| formula | symmetry | case | experiment | theory | remark | result |
|---|---|---|---|---|---|---|
| N3TaW2 | P-6m2 | (11-20) surface, 5.8 Å thin film | - | r2SCAN+SOC | - | calculated band gap 0.00 eV |
| α′-CoFe | - | (110) surface, 6.0 Å thin film | - | WC | - | magnetic moment 2.27 Bohr magnetons per atom |
| AlAs2In2P | Cm | (010) surface, 6.2 Å thin film | - | DFT (LDA) | - | calculated minimum direct energy gap 0.854 eV |
| In3Ga3Sb2As4 | Cm | (010) surface, 19.2 Å film | - | PBEsol0 | - | calculated minimum direct energy gap 1.400 eV |
| gamma-NOTa | - | - | optical gap = 2.15 eV (roughly, at an unstated temperature) | PBE0@PBE | - | calculated band gap 4.23 eV |
| InLa2Ni2 | P4/mbm | (100) surface, 7.5 Å thin film | - | DFT (r2SCAN) | - | specific surface energy 1.11 J/m^2 |
| GeN8Si4Sn | Pm | neutral V_Si (site 4 of 4), calculated in a cell of 28 atoms | - | DFT-PBE | doubtful | maximum atom-resolved spin moment 0.678 μ_B |
| tetragonal copper cadmium germanium selenide | - | - | - | hybrid DFT (HSE06) | - | calculated gap between the highest occupied and lowest unoccupied levels 0.858 eV |
| thortveitite-type Mg2As2O7 | C2/m | (110) surface, 15.3 Å film | - | r2SCAN+rVV10 | doubtful: it includes the strain energy of another functional's geometry | specific surface energy 0.77 J/m^2 |
| strontium boride (SrB6) | Pm-3m | (311) surface, 3.8 Å thin film | bulk SrB6 (cubic hexaboride, Pm-3m): band gap = 1.15 eV (single crystal, ARPES) | hybrid DFT (HSE06) | - | calculated minimum direct energy gap 0.656 eV |
| Nb4SSeTe6 | - | two-dimensional crystal | - | DFT-PBEsol | doubtful | work function 5.13 eV |
| FeMnTe2 | P-4m2 | - | - | rev-vdW-DF2 | - | ΔH_f -0.06 eV atom⁻¹ |
| ordered HgS0.5Se0.5 | Cm | (010) surface, 8.5 Å thin film | - | DFT-PBEsol | - | calculated band gap 0.90 eV |
| PdNiGeSi | Pmn21 | (100) surface, 5.2 Å film | - | MACE-MPA-0 (machine-learned potential) | - | specific surface energy 1.30 J/m^2 |
| tungsten sulfide selenide (WSeS) | C2/m | two-dimensional crystal, 2 ML | - | SevenNet-0+D3(BJ) (machine-learned potential) | - | energy of cleavage 0.51 J/m^2 |
| BaTlSiH | P3m1 | (11-20) surface, 6.8 Å film | - | DFT (LDA) | doubtful: the gap is so narrow that the bands may be crossed or inverted | calculated minimum direct energy gap 0.514 eV |
| copper chromium disulfide (CuCrS2) | R3m | (11-20) surface, 7.0 Å thin film | - | hybrid DFT (HSE06) | - | magnetic moment 0.75 Bohr magnetons per atom |
| silver gallate (AgGaO2) | P3m1 | - | - | MACE-MPA-0 (machine-learned potential) | - | lowest optical phonon frequency at Γ (imaginary shown as negative) 13.97 1/cm |
| CoNbO4 | C2/m | (100) surface, 11.5 Å thin film | - | DFT-PBEsol | - | average nearest-neighbor distance 1.869 Å; film thickness t from the outermost nuclear positions 10.25 Å; min. internuclear distance 1.787 Å |
| rhombohedral Sb | R-3m | (0001) surface, 14.7 Å film | - | DFT-PBEsol | - | average nearest-neighbor distance 2.925 Å; film thickness t from the outermost nuclear positions 12.63 Å; min. internuclear distance 2.924 Å |
| NbMoAl10 | R-3 | neutral Mo-on-Al antisite (next to 9 Al and 3 Nb), 48-atom cell, from the pure elements | - | DFT-PBEsol | doubtful: it includes the strain energy of another functional's geometry | formation energy E_f 0.35 eV |
| HfZr2CN2 | Immm | (001) surface, 14.7 Å film | - | DFT-PBE | - | work function 2.43 eV |
| HfZrSe4 | P2/c | sheet, 2 layers | - | rev-vdW-DF2 | - | directionally averaged hole effective mass (harmonic mean) 0.177 m0 |
| Al4CuIr | I422 | - | - | DFT-PBEsol | - | cell length a 6.036 Å; unit-cell parameter c 4.965 Å |
| Ba2I2O | Ibam | neutral V_O, 30-atom simulation cell, with respect to the elemental phases | - | PBE+D3 | doubtful: it includes the strain energy of another functional's geometry | formation energy E_f 6.25 eV |
| AlB2GaN4 | P3m1 | (11-20) surface, 5.8 Å thin film | - | RPBE | - | calculated minimum direct energy gap 2.074 eV |
| SSeZr | P3m1 | Sb_Se, 1-in-9 replacement | - | PBE+D3(BJ) | - | cell length a 3.671 Å; unit-cell parameter c 5.913 Å; average distance from the impurity site to the 3 nearest atoms 2.961 Å; relative change in volume per atom -0.419 % |
| C3HfNb2 | C2/m | - | - | PET-OMAD-S (machine-learned potential) | - | lowest optical phonon frequency at Γ (imaginary shown as negative) 115.8 1/cm |
| MoS2Se6W3 | P3m1 | neutral S_Se (site 3 of 6), 36-atom simulation cell, with respect to the elemental phases | - | optB88-vdW | doubtful: it includes the strain energy of another functional's geometry | formation energy E_f -0.84 eV |
| AuZn | P63/mmc | (10-10) surface, 10.2 Å film | - | DFT-PBEsol | - | work function 4.30 eV |
| AlGaO3 | - | (0001)-oriented film, ~9 Å thick, outermost Ga replaced by Y | - | BLYP | - | conduction band minimum below the vacuum level 1.06 eV |
| GaIn2SSe2 | Cm | two-dimensional crystal, 2 ML | - | PBE+D3 | doubtful | ionization potential 5.52 eV |